Simulation summary

| formula | space group | case | functional | remark | volume per atom [A^3/atom] | lab value |
|---|---|---|---|---|---|---|
| Ni2CuSn | Fm-3m | -1% biaxial strain in the (111) plane | SG4 | - | 12.7 | unstrained Ni2CuSn (Fm-3m): volume = 13.05 Å³/atom (diffraction) |
| Fe4Ni3 | I4/mmm | -2.4% uniaxial strain along [001] | EAM (force field) | doubtful: it relaxed to a cell whose proportions differ from the given one's by over 8% | 10.8 | - |
| CsK₂Au₃C₆ | C2/m | - | DFT (r2SCAN) | - | 25.9 | - |
| ordered In₀.₂Ga₀.₈P₀.₄As₀.₆ | Imm2 | under uniaxial strain of -2% in the [010] direction | GFN1-xTB (tight binding) | - | 23.4 | - |
| n-butane (C₄H₁₀) | - | (001) plane strained biaxially by -2.4% | rVV10 | doubtful: two programs disagree under rVV10 | 7.0 | - |
| RuPt2Ni2Al5 | P4mm | - | PET-OMat-S (machine-learned potential) | - | 13.4 | - |
| Al4Ni3Ag | P-4m2 | -0.8% uniaxial strain along [001] | DFT (PBEsol) | - | 13.1 | - |
| Mo₃VSe₃Te₅ | P3m1 | P = 1.5 GPa | r²SCAN+rVV10 | - | 23.0 | - |
| Pb₂HfSnO₆ | P4/mmm | - | AM05 | - | 13.8 | - |
| In₂B₃As₃Sb₂ | Imm2 | - | PET-OMat-S (machine-learned potential) | - | 21.2 | - |
| CsOsBr6 | R-3m | at 1 GPa | PET-OMat-S (machine-learned potential) | - | 35.6 | - |
| Au₂Zn₃Ga₃ | R32 | - | DFT (PBEsol) | - | 15.7 | - |
| AgCu₂Sn₄ | C2/m | - | hybrid DFT (HSE06) | - | 21.3 | - |
| PdPtAuZn | I4/mmm | - | vdW-DF2 | - | 17.4 | - |
| V2Ir3Zn | P4/mmm | - | DFT (r2SCAN) | - | 13.7 | - |
| MgFe₂Pd₉ | I4/mmm | - | DFT (r2SCAN) | - | 14.6 | - |
| BaIrPb | P4/nmm | at 2 GPa | optB86b-vdW | - | 27.5 | - |
| Hf₂ScN | R3m | - | DFT (PBEsol) | - | 17.2 | - |
| CsAuBr₂ | P4/nmm | - | HSE12s | - | 35.9 | - |
| HfTaGe | P4/nmm | P = 7.5 GPa | DFT (PBEsol) | - | 17.2 | - |
| Ba₂MgS₂Br₂ | I4/mmm | (001) plane strained biaxially by +1.2% | WC | - | 29.2 | - |
| PbGeSi₄N₈ | I4̄ | - | DFT (r2SCAN) | - | 10.9 | - |
| ST12 Ge | - | (100) plane strained biaxially by +1.5% | hybrid DFT (HSE06) | - | 21.2 | unstrained Ge (P43212): volume = 20.45 Å³/atom (diffraction) |
| ZnO | R3m | -2% biaxial strain in the (10-10) plane | DFT (PBEsol) | - | 11.6 | unstrained ZnO (P63mc): volume = 11.80 Å³/atom (diffraction) |